[r²SCAN] Zn5Cd3Te8 [R3m], at 1.5 GPa: unit-cell edge length a = 4.383 Å, lattice parameter c = 86.69 Å, ρ_calc = 5.819 g/cm3, avg. NN distance rNN = 2.662 Å, minimum first-shell distance around Te = 2.617 Å, largest Te–ligand distance in the first coordination shell = 2.792 Å
[r2SCAN+D3(BJ)] BNH2 [P43212], at 1.5 GPa: unit-cell edge length a = 5.111 Å, lattice parameter c = 15.10 Å, ρ_calc = 1.356 g/cm3, avg. NN distance rNN = 1.099 Å, minimum first-shell distance around H = 1.008 Å, largest H–ligand distance in the first coordination shell = 1.192 Å; vs experimental value: BNH2 (tetragonal, P41212) at ambient pressure: density = 1.115 g/cm³ (115 K, calculated from lattice parameters); BNH2 (P43212) at ambient pressure: a = 5.463, c = 16.315 Å (diffraction)
[r2SCAN+rVV10] Mo2O2ICl7 [P1]: unit-cell edge length a = 6.287 Å, b = 6.495 Å, lattice parameter c = 7.936 Å, ρ_calc = 3.433 g/cm3, avg. NN distance rNN = 2.130 Å, minimum first-shell distance around Cl = 2.290 Å
[r²SCAN] Nb2SC MAX phase [P63/mmc]: unit-cell edge length a = 3.323 Å, lattice parameter c = 11.54 Å, ρ_calc = 6.918 g/cm3, avg. NN distance rNN = 2.311 Å; vs experimental value: a = 3.297, c = 11.547 Å (300 K, powder XRD)
[r²SCAN] TaPb2ScO6 [P4/mmm], at 4 GPa: unit-cell edge length a = 4.029 Å, lattice parameter c = 8.130 Å, ρ_calc = 9.265 g/cm3, avg. NN distance rNN = 2.132 Å, minimum first-shell distance around Pb = 2.694 Å, largest Pb–ligand distance in the first coordination shell = 3.039 Å
[GGA-PBEsol] Mn2YC2 [I4/mmm], spins ferromagnetic: unit-cell edge length a = 3.464 Å, lattice parameter c = 9.528 Å, ρ_calc = 6.473 g/cm3, avg. NN distance rNN = 2.121 Å
[HSE06+D3] CaPS3 [R-3], +1.5% uniaxial strain along [1-100]: unit-cell edge length a = 6.570 Å, lattice parameter c = 19.85 Å, ρ_calc = 2.268 g/cm3, avg. NN distance rNN = 2.185 Å, minimum first-shell distance around Ca = 2.837 Å, largest Ca–ligand distance in the first coordination shell = 2.918 Å
[HSE06+D3] C7H3F2As [P21/m], at 2 GPa: unit-cell edge length a = 3.692 Å, b = 7.369 Å, lattice parameter c = 11.26 Å, ρ_calc = 2.169 g/cm3, avg. NN distance rNN = 1.255 Å, minimum first-shell distance around As = 1.653 Å